Computed values

With HISS, we obtain for rhombohedral dysprosium oxide fluoride a cell volume per atom of 13 A^3/atom. With HSE06+D3(BJ), we obtain for NbWS₃Se [P3m1, trigonal] an electronic density of states near the Fermi level (within about 0.4 eV) of 0.311 states/eV per atom. Calculations on NiAs-type baria with LDA yield a G_H of 33.66 GPa, a Hill Young's modulus E_H of 89.00 GPa, a second-order elastic constant C11 of 124.5 GPa, a second-order elastic constant C12 of 72.59 GPa and a second-order elastic constant C13 of 44.16 GPa. Experiment gives BaO (cubic, Fm-3m) a shear modulus of 36 GPa (single crystal, 298 K, Hill average from single-crystal moduli). With PBE+U, we obtain for NiZn₃Mn₈O₁₆ [P4̄m2, tetragonal] a calculated lowest unoccupied minus highest occupied band energy on the Brillouin-zone sampling grid (can exceed the band gap, 0 if smaller than 0.1 eV) of 0.19 eV. Calculations on Li₂ZnGeS₄ [Fmm2, orthorhombic] with PBEsol yield a crystal density of 2.998 g/cm³ and a mean distance to the closest neighbouring atom of 2.281 Å. In experiments on Li2ZnGeS4 (α, orthorhombic), the density is 2.922 g/cm³ (X-ray density). With PBEsol, we obtain for Nb₂PdSe₄ [C2/m, monoclinic] an electronic density of states near the Fermi level (within about 0.2 eV) of 0.580 states/eV per atom, a G_H of 36.81 GPa, a Hill Young's modulus E_H of 98.03 GPa, a polycrystalline Poisson's ratio ν (Hill average) of 0.332, a polycrystalline longitudinal elastic wave velocity v_l of 4.408 km/s and a S-wave velocity of the polycrystalline material of 2.212 km/s. With HISS, we obtain for SnMn₂SeS₂ [C2/m, monoclinic] (remark: not the ground state) a maximum atom-resolved spin moment of 4.238 μB. With PET-OMat-S (machine-learned potential), we obtain for Ni₂SnCuIn₂ [P6̄m2, hexagonal] a cell volume per atom of 18 A^3/atom. With vdW-DF-C09, we obtain for gallium orthovanadate [I4₁/amd, tetragonal] (remark: doubtful: it includes the strain energy of another functional's geometry) a formation energy of -2.3 eV/atom. With G0W0+BSE, we obtain for coesite (silicon(IV) oxide) (ε_biax = -0.8% in the (010) plane) an index of refraction n at a wavelength of 589 nm accounting for electron-hole attraction of 1.603. When unstrained SiO2 (coesite, monoclinic, C2/c) is measured, the refractive index is 1.599 (at 589 nm). With PET-OMat-S (machine-learned potential), we obtain for W2RuCo5 [Amm2] a bulk elastic modulus of 257 GPa. Calculations on ordered Ba₀.₂₅Sr₀.₇₅TiO₃ [Amm2, orthorhombic] with r2SCAN (remark: doubtful) yield an orientationally averaged effective hole mass (harmonic average) of 1.192 m₀. With MACE-MPA-0 (machine-learned potential), we obtain for Hf₂Zr₄MnSn₂ [Amm2, orthorhombic] (remark: doubtful: it relaxed to a cell whose proportions differ from the given one's by over 8%) a bulk elastic modulus of 99 GPa. Calculations on SrCdS₂O₈ [R3̄, rhombohedral] with PBEsol yield a lowest zone-center optical phonon frequency (negative if imaginary) of 72.10 cm-1. With LDA, we obtain for ScCrIr₆ [P4/mmm, tetragonal] (at the lattice parameters of TiCrIr₆) an electronic density of states near the Fermi level (within about 0.2 eV) of 0.625 states/eV per atom. Calculations on LaNi₄Ga₂Al [R3̄m, rhombohedral] with PBEsol yield an electronic density of states near the Fermi level (within about 0.2 eV) of 0.627 states/eV per atom. With r2SCAN, we obtain for Y2CoCrO6 [R-3] (on the lattice of La2CoCrO6) a calculated energy gap of 0.0 eV. Calculations on C₄H₂N₄S₄ [C2/c, monoclinic] (external pressure of 6 GPa) with r2SCAN+D3(BJ)-ATM yield a CBM effective mass of 2.24 m₀. Calculations on HfTe5 [Cmcm] (-4.5% uniaxial strain along [100]) with r2SCAN+D3(BJ) yield an E_strain of 17.05 meV per atom and a uniaxial stress (tension positive) of -4.111 GPa. Calculations on tetragonal barium metatitanate [P4mm, tetragonal] (-1.2% uniaxial strain parallel to [110]) with PBEsol (remark: doubtful) yield a maximum first-shell bond length around titanium of 2.219 Å. With PBEsol, we obtain for Ir4Ag3 [I4/mmm] a formation energy of 0.2 eV/atom. With r2SCAN, we obtain for Zr₂RuGe₂ [P4/mbm, tetragonal] (under uniaxial strain of +1% in the [110] direction, other dimensions fixed) a mean distance to the closest neighbouring atom of 2.598 Å, a shortest Zr–neighbor distance in the first coordination shell of 2.712 Å and a maximum first-shell bond length around zirconium of 3.412 Å. With HSE06, we obtain for AlGaSnBi₂ [P4/nmm, tetragonal] a calculated energy gap of 0.0 eV. With SCAN, we obtain for Fe2AlS2 [I4/mmm] an electronic density of states near the Fermi level (within about 0.2 eV) of 0.302 states/eV per atom. Calculations on lithium cyanide [Pmmn, orthorhombic] with HSE06 yield a cell volume per atom of 12 A^3/atom. Measurements on LiCN (Pnma) find a volume of 17.69 Å³/atom (diffraction). With optB86b-vdW, we obtain for Au5FCl4 [I4/mmm] (remark: doubtful: it includes the strain energy of another functional's geometry) a formation energy of 0.0 eV/atom. With BEEF-vdW, we obtain for CaLiGe [P6₃/mmc, hexagonal] a cell volume per atom of 22 A^3/atom. Calculations on Pd₄Ag₅ [C2/m, monoclinic] (ε_biax = -1.5% in the (001) plane) with PBEsol yield a cell volume per atom of 15 A^3/atom. With PBEsol, we obtain for Sr₂CoSbO₆ [I4/m, tetragonal] (at the lattice parameters of Sr₂CoBiO₆) a total magnetic moment per atom of 0.4 μB/atom. With LDA, we obtain for CaMnO₂ [P4/mmm, tetragonal] (at the lattice parameters of CaFeO₂) a total magnetic moment per atom of 0.8 μB/atom. With PBEsol, we obtain for Mn3Co2PtNi2 [Fmmm] (remark: doubtful) a total magnetic moment per atom of 0.5 μB/atom. Calculations on SnSi₂ [Fm3̄m, cubic] with optB86b-vdW yield a calculated energy gap of 0.0 eV.